DFT results

r2SCAN, quasi-harmonic to first order predicts that rhombohedral Y<sub>2</sub>SbSe in R-3m, no. 166 has a mean linear thermal expansion coefficient at 300 K from r2SCAN of 11.8 10⁻⁶/K, an average linear thermal expansion coefficient from 300 to 1000 K calculated with r2SCAN of 12.2 10⁻⁶/K, an average Grüneisen parameter at 300 K (r2SCAN) of 1.65 and a thermal pressure coefficient αK_T at 300 K calculated with r²SCAN of 2.47 MPa/K. r2SCAN, quasi-harmonic to first order predicts that Ni2GeO4 in Fd-3m has a mean linear thermal expansion coefficient at 300 K from r2SCAN of 5.9 10⁻⁶/K, an average linear thermal expansion coefficient from 300 to 1000 K calculated with r2SCAN of 7.5 10⁻⁶/K, an average Grüneisen parameter at 300 K (r2SCAN) of 1.18 and a thermal pressure coefficient αK_T at 300 K calculated with r²SCAN of 3.65 MPa/K. r2SCAN, quasi-harmonic to first order predicts that monoclinic lanthanum tungsten oxide (La<sub>2</sub>W<sub>3</sub>O<sub>12</sub>) in C2/c, no. 15 has a mean linear thermal expansion coefficient at 300 K from r2SCAN of 6.4 10⁻⁶/K, an average linear thermal expansion coefficient from 300 to 1000 K calculated with r2SCAN of 7.3 10⁻⁶/K, an average Grüneisen parameter at 300 K (r2SCAN) of 0.58 and a thermal pressure coefficient αK_T at 300 K calculated with r²SCAN of 1.19 MPa/K. r2SCAN, quasi-harmonic to first order predicts that Cr3Si-type Nb<sub>3</sub>Sb has a mean linear thermal expansion coefficient at 300 K from r2SCAN of 7.0 10⁻⁶/K, an average linear thermal expansion coefficient from 300 to 1000 K calculated with r2SCAN of 7.4 10⁻⁶/K, an average Grüneisen parameter at 300 K (r2SCAN) of 1.75 and a thermal pressure coefficient αK_T at 300 K calculated with r²SCAN of 3.76 MPa/K. r2SCAN, quasi-harmonic to first order predicts that alpha-Zn<sub>3</sub>V<sub>2</sub>O<sub>8</sub> has a mean linear thermal expansion coefficient at 300 K from r2SCAN of 10.5 10⁻⁶/K, an average linear thermal expansion coefficient from 300 to 1000 K calculated with r2SCAN of 11.8 10⁻⁶/K, an average Grüneisen parameter at 300 K (r2SCAN) of 1.41 and a thermal pressure coefficient αK_T at 300 K calculated with r²SCAN of 3.98 MPa/K. In experiments on it, the linear thermal expansion coefficient is 18.1 10⁻⁶/K (298 to 873 K, mean coefficient). r2SCAN, quasi-harmonic to first order predicts that trigonal titanium vanadium carbide (Ti<sub>2</sub>VC<sub>3</sub>) in P-3m1, no. 164 has a mean linear thermal expansion coefficient at 300 K from r2SCAN of 6.6 10⁻⁶/K, an average linear thermal expansion coefficient from 300 to 1000 K calculated with r2SCAN of 8.2 10⁻⁶/K, an average Grüneisen parameter at 300 K (r2SCAN) of 1.82 and a thermal pressure coefficient αK_T at 300 K calculated with r²SCAN of 5.42 MPa/K. r2SCAN, quasi-harmonic to first order gives orthorhombic Hf<sub>3</sub>GeN in Cmcm, no. 63 a mean linear thermal expansion coefficient at 300 K from r2SCAN of 7.1 10⁻⁶/K, an average linear thermal expansion coefficient from 300 to 1000 K calculated with r2SCAN of 7.7 10⁻⁶/K, an average Grüneisen parameter at 300 K (r2SCAN) of 1.62 and a thermal pressure coefficient αK_T at 300 K calculated with r²SCAN of 3.76 MPa/K. r2SCAN, quasi-harmonic to first order predicts that hexagonal aluminum titanium nitride (AlTi<sub>4</sub>N<sub>3</sub>) in P6<sub>3</sub>/mmc, no. 194 has a mean linear thermal expansion coefficient at 300 K from r2SCAN of 7.1 10⁻⁶/K, an average linear thermal expansion coefficient from 300 to 1000 K calculated with r2SCAN of 8.7 10⁻⁶/K, an average Grüneisen parameter at 300 K (r2SCAN) of 1.59 and a thermal pressure coefficient αK_T at 300 K calculated with r²SCAN of 4.40 MPa/K. Measurements on it find a linear thermal expansion coefficient of 9.7 10⁻⁶/K (polycrystal, 298 to 1370 K, dilatometry).